Q: What does DFT (r2SCAN) give for MgO₄V₂ (Cmcm, No. 63)?
A: The volume is 10 Å³/atom.
When MgO4V2 (Fd-3m) is measured, the volume is 10.66 Å³/atom (diffraction).

Q: What does DFT (r2SCAN) give for CrBiS2 (R-3m)?
A: The volume is 22 Å³/atom.